DFT results

DFT-r2SCAN run on HfTaAl₄ (#186) finished: density = 7.96 g/cm³, ΔE vs. competing phases = 44 meV per atom, cohesive energy Ec = 5.17 eV per atom, D(EF) = 0.47 per eV per atom
DFT-HSE06 run on defect chalcopyrite CdGa2Te4 (I-4) finished: calculated lowest direct bandgap = 2.01 eV
Our DFT code (PBEsol) run on Si: the Si(001) surface with 3 Al and 1 O added, structure faf5ab finished: energy relative to the initial configuration = -0.14 eV
VASP (PBEsol with hybrid band edges) run on GaSb doped to 10^19.56 cm⁻³ with zinc, grown at 700 °C in 10^−1 bar of hydrogen with the anion chemical potential a fraction 0.75 of the way from the anion-poor to the anion-rich limit, and subsequently annealed at 400 °C (remark: in holes, at the solubility limit) finished: log₁₀ of the upper limit on doping in cm⁻³ = 20.41
r2SCAN+rVV10 run on Na3YBr6 (P-31c) finished: density = 3.61 g/cm³, ΔE vs. competing phases = 16 meV per atom, cohesive energy Ec = 3.58 eV per atom
DFT-PBE run on Pt₃BBi (#99) finished: density = 16.15 g/cm³, ΔE vs. competing phases = 90 meV per atom, cohesive energy Ec = 5.25 eV per atom, D(EF) = 0.25 per eV per atom
r2SCAN+rVV10 run on KRaBaPt (#156) finished: bulk modulus = 10 GPa, modulus of rigidity (G) = 4 GPa, Young's modulus of elasticity = 12 GPa
PET-MAD corrected by r2SCAN, by classical dynamics run on CsSr₂Pb₃F₁₁ (#8), element: F, temperature: 800, vacancies: 0 finished: log10 tracer self-diffusion coefficient of fluorine at 800 K with no defects introduced (DFT-corrected force-field MD, value or upper bound) = -4.98 cm²/s, logarithm of the fluorine ion conductivity (or its upper limit) in the pristine crystal at 800 K = 0.18 log₁₀ of S/cm, Ea for F diffusion (perfect lattice, DFT-corrected MLIP-MD) = 0.30 eV
r2SCAN+rVV10 run on sulvanite-type Cu₃VSe₄, v_Se⁰ finished: change in net magnetic moment per vacancy = 0.00 μ_B
r2SCAN+rVV10 run on Zr₂AsS₂ (#166), (0001) slab finished: surface formation energy = 0.16 J/m2
learned potential, on a structure that it relaxed and DFT didn't run on LaIr₂Sn₂ (#129), (100) slab finished: MLIP adsorption energy E_ads of C at the MLIP-relaxed geometry = 2.07 eV, CH₃ adsorption energy from relaxation with a machine-learned potential = 0.16 eV, adsorption energy difference E_ads(C) − E_ads(CH₃) from MLIP relaxations = 1.91 eV
an optimally tuned hybrid (PBE-based) run on Zn₂Ga₂S₅ (#81) finished: tuned short-range exact-exchange mixing parameter = 29.0 %, second central moment of the Wannier function used in the tuning procedure = 2.05 Å²
DFT-r2SCAN run on La₃Pt₄Cu₄ (#71) finished: heat of formation = -0.75 eV per atom
a Pourbaix diagram (r2SCAN, with tabulated energies of ions and oxides) run on Sr2BiGaO6 (P21/c), pH: 7 finished: ΔG_pbx (pH 7, 1.23 V) = 0.27 eV per atom, atomic fraction lost to dissolution or gas evolution at pH 7 and 1.23 V (excluding O and H) = 50 %, volume of O-bearing solid corrosion products normalized to the volume of material consumed (pH 7, 1.23 V) = 0.5
DFT-r2SCAN run on Y₃Zr₅C₇ (#47) finished: heat of formation = -0.74 eV per atom
r2SCAN+rVV10 run on AlVO₄ (#63) finished: density = 3.69 g/cm³, ΔE vs. competing phases = 10 meV per atom, cohesive energy Ec = 6.23 eV per atom